Formula  Space group  System  Theory  Remark  Result  measured
HfTaCS  P6̄m2  -  r2SCAN  -  theoretical density 11.83 g cm⁻³; average nearest-neighbour interatomic distance 2.333 Å; a-axis lattice constant 3.346 Å; c-axis lattice parameter 11.68 Å; average Ta-site bond length (3 nearest neighbors) 2.221 Å  -
SrMoF₆  C2/m  (100) biaxial strain, ε = -0.75%  PBEsol  -  mean atomic volume 14.5 Å^3/atom  -
NiAl₂  P3̄m1  -  HSEsol  -  calculated E_gap 0.00 eV  -
Y₂SnSe₄  C2/m  -  HSE06  -  theoretical density 4.880 g cm⁻³; average nearest-neighbour interatomic distance 2.844 Å; a-axis lattice constant 15.56 Å; lattice constant b 4.140 Å; c-axis lattice parameter 7.164 Å; conventional-cell β 115.5 degrees  -
CdIn₂SiO₆  R3  (0001) biaxial strain, ε = +2.25%  B3LYP  -  calculated E_gap 3.13 eV  -
WNiCu₂  P4mm  -  MACE-MPA-0 (machine-learned potential)  -  heat of formation 0.10 eV atom⁻¹  -
ordered Hf₂Ge₀.₅Si₀.₅  I422  -  r2SCAN+rVV10  -  heat of formation -0.78 eV atom⁻¹  -
half-Heusler TiCoAs  -  -  HSE06  -  calculated E_gap 1.75 eV  -
Cu₂Ta₃  P3̄m1  -  r2SCAN  -  heat of formation 0.47 eV atom⁻¹  -
Sr₂TlIO₆  R3  -  r2SCAN  without LO-TO splitting  highest Γ-point phonon frequency 675 cm⁻¹  -
MnRh₂In  R3̄m  -  PBEsol  -  magnetic moment 0.00 μB/atom  -
Ti₆O  P3̄1m  uniaxial strain ∥ [0001]: +3.6%  HSE06  -  mean atomic volume 15.4 Å^3/atom  unstrained Ti6O (P-31m): volume 15.43 Å³/atom (diffraction)
SrTlSCl  R3m  -  rVV10  -  mean atomic volume 30.8 Å^3/atom  -
HfPdCuIn  F4̄3m  (110) biaxial strain, ε = +3%  HSE06  -  D(E) averaged from about 0.2 eV below to about 0.2 eV above EF 0.304 states/eV per atom; avg. Fermi velocity vF 5.965 10⁵ m/s; strain energy 21.04 meV per atom; half-trace of the in-plane stress tensor (compression negative) 6.229 GPa  -
NbPdGa  Fmm2  -  r2SCAN+D3(BJ)  -  D(E) averaged from about 0.4 eV below to about 0.4 eV above EF 0.381 states/eV per atom  -
Li₂TlCl₃  Immm  -  HSE06  -  a-axis lattice constant 4.158 Å; lattice constant b 5.237 Å; c-axis lattice parameter 12.60 Å; theoretical density 3.929 g cm⁻³; average nearest-neighbour interatomic distance 2.570 Å  -
NaGeSb  P63mc  +1% biaxial strain in the (0001) plane  optB88-vdW  -  strain energy 0.894 meV per atom; half-trace of the in-plane stress tensor (compression negative) 0.601 GPa  -
LaHAt₂  P6₃/mmc  -  r2SCAN+D3(BJ)  without LO-TO splitting  highest Γ-point phonon frequency 818 cm⁻¹  -
ordered Mg₀.₅Hg₀.₅S  R3̄m  (0001) biaxial strain, ε = -0.5%  r2SCAN  -  mean atomic volume 23.9 Å^3/atom  -
Co₃NiMn₄  Im3̄m  -  MS0  -  magnetic moment 2.16 μB/atom  -
ordered Cs₀.₂₅Rb₀.₂₅K₀.₅I  P2/m  under 1 GPa  r2SCAN  -  lowest ω_opt(Γ) (< 0 if imaginary) 22.58 cm⁻¹; mean electronic dielectric constant ε∞ 2.804; n∞ (orientational average) 1.674  -
ordered Mg₀.₅Cd₀.₅Te  Pm  -  PBEsol  -  mean atomic volume 33.9 Å^3/atom  -
L12 VRh₃  -  -  optB88-vdW  -  D(E) averaged from about 0.2 eV below to about 0.2 eV above EF 0.639 states/eV per atom; avg. Fermi velocity vF 4.708 10⁵ m/s  -
ZnAlSbTe  R3m  -  LDA  -  mean atomic volume 28.0 Å^3/atom  -